Simulation summary

Within r2SCAN, monoclinic Bi2FeSe4 (space group C2/m, No. 12) is found to have a theoretical Eg of 0.6 eV.
Within r2SCAN+rVV10, V2WO6 (space group P42/mnm) is found to have a theoretical Eg of 0.2 eV.
Within HSE06, CaMgSi (space group Pnma) is found to have a theoretical Eg of 0.3 eV. Experiment gives CaMgSi (Pnma) a band gap of 0.26 eV (photoemission).
Within r2SCAN+U, orthorhombic SrLaCuFeO5 (space group Pmm2, No. 25) is found to have a theoretical Eg of 1.2 eV.